Q: What does MS-PBEl give for tetragonal BaTiO3 (remark: doubtful)?
A: The orientationally averaged effective hole mass (harmonic average) is 1.227 mₑ.

Task: estimate the DFT (PBEsol) result for monoclinic BaSrCa4SeTe5 (space group C2/m) (2/2 superlattice).
Answer: orientationally averaged effective hole mass (harmonic average) 0.334 mₑ

Q: What does r2SCAN+D3(BJ) give for triclinic InHSe (space group P-1)?
A: The orientationally averaged effective hole mass (harmonic average) is 2.034 mₑ.

Q: What does BLYP+U give for wurtzite ZnS (space group P63mc)?
A: The orientationally averaged effective hole mass (harmonic average) is 0.439 mₑ, the Voigt–Reuss–Hill shear modulus is 31.76 GPa, the Young's modulus (Voigt–Reuss–Hill average) is 80.96 GPa, the C11 is 104.9 GPa, the C12 is 42.37 GPa and the C13 is 30.66 GPa.
Measurements on ZnS (P63mc) find a hole mass of 0.49 m_e (in the basal plane, top), a shear modulus of 33.3 GPa (single crystal), a Young's modulus of 87.3 GPa (single crystal), a C11 of 131.2 GPa, a C12 of 66.3 GPa and a C13 of 46 GPa (single crystal, ultrasonic).

Task: estimate the HLE17 result for tetragonal ZnGa2Se2S2 (space group P-42m) (2/2 superlattice).
Answer: orientationally averaged effective hole mass (harmonic average) 1.052 mₑ

Q: What does EV93 give for triclinic InAl2GaAsPSb2 (space group P1) (2/2 superlattice)?
A: The orientationally averaged effective hole mass (harmonic average) is 0.198 mₑ.

Q: What does DFT (PBEsol) give for hexagonal KAlO2 (space group P6_3/mmc)?
A: The orientationally averaged effective hole mass (harmonic average) is 2.011 mₑ.

Task: estimate the DFT (PBEsol) result for orthorhombic Cs2Au2TeSe (space group Amm2) (1/1 superlattice).
Answer: orientationally averaged effective hole mass (harmonic average) 0.673 mₑ

Q: What does MS-PBEl give for tetragonal Ba2ZrTiO6 (space group P4/mmm) (1/1 superlattice) (remark: doubtful)?
A: The orientationally averaged effective hole mass (harmonic average) is 1.288 mₑ.

Task: estimate the DFT (PBEsol) result for RuPSe (space group P21/c).
Answer: orientationally averaged effective hole mass (harmonic average) 0.548 mₑ

Q: What does DFT (PBEsol) give for tetragonal SnGeO4 (space group I-4m2) (remark: doubtful)?
A: The orientationally averaged effective hole mass (harmonic average) is 2.904 mₑ.

Task: estimate the r2SCAN meta-GGA result for MgCdZn2Se4 (space group Pmm2).
Answer: orientationally averaged effective hole mass (harmonic average) 0.382 mₑ